First-principles data

compound & space group & method & ε$_{elec}$ from r2SCAN & measured \\
\hline
ordered BiOBr$_{0.5}$Cl$_{0.5}$ & P4/nmm & r²SCAN & 5.74 & - \\
GaAlTe$_3$ & Cc & r²SCAN & 8.36 & - \\
monoclinic Ba$_2$TiO$_4$ & - & r²SCAN & 3.64 & - \\
Ba$_3$Ge$_2$Sb$_4$ & P2$_1$/c & r²SCAN & 12.06 & - \\
CaCdZn$_2$S$_4$ & I-42m & r²SCAN & 4.95 & - \\
Sr2SiS4 & P21 & r²SCAN & 4.43 & - \\
Bi$_3$NbO$_7$ & P-1 & r²SCAN & 5.21 & - \\
BaCuScS$_3$ & Cmcm & r²SCAN & 6.87 & - \\
BaSc$_2$Se$_4$ & Fd-3m & r²SCAN & 6.10 & - \\
In$_3$AsS$_6$ & P-1 & r²SCAN & 8.15 & - \\
ZnBeTe2 & P-4m2 & r²SCAN & 7.35 & - \\
thortveitite (Sc2Si2O7) & C2/m & r²SCAN & 3.33 & - \\
spinel ZnGa$_2$O$_4$ & Fd-3m & r²SCAN & 3.85 & electronic permittivity = 3.78 (single crystal, infrared ellipsometry) \\
Cs$_2$LiNbSe$_4$ & Fddd & r²SCAN & 3.93 & - \\
AgMg2InTe4 & I-42m & r²SCAN & 6.65 & - \\
InNb$_3$O$_9$ & P2$_1$ & r²SCAN & 5.41 & - \\
perovskite LaRhO$_3$ & - & r²SCAN & 9.74 & - \\
zinc-blende BeSe & - & r²SCAN & 5.56 & electronic permittivity = 6.1 \\
YTiNbO$_6$ & P2$_1$/c & r²SCAN & 4.95 & - \\
Cd$_2$GeSe$_4$ & I-4 & r²SCAN & 7.08 & - \\
scheelite-type YVO$_4$ & - & r²SCAN & 4.62 & - \\
LaSbO$_4$ & P2$_1$/c & r²SCAN & 4.19 & - \\
orthorhombic CaHfO$_3$ & - & r²SCAN & 4.09 & - \\
ordered Mg$_{0.75}$Hg$_{0.25}$Te & P-43m & r²SCAN & 6.30 & - \\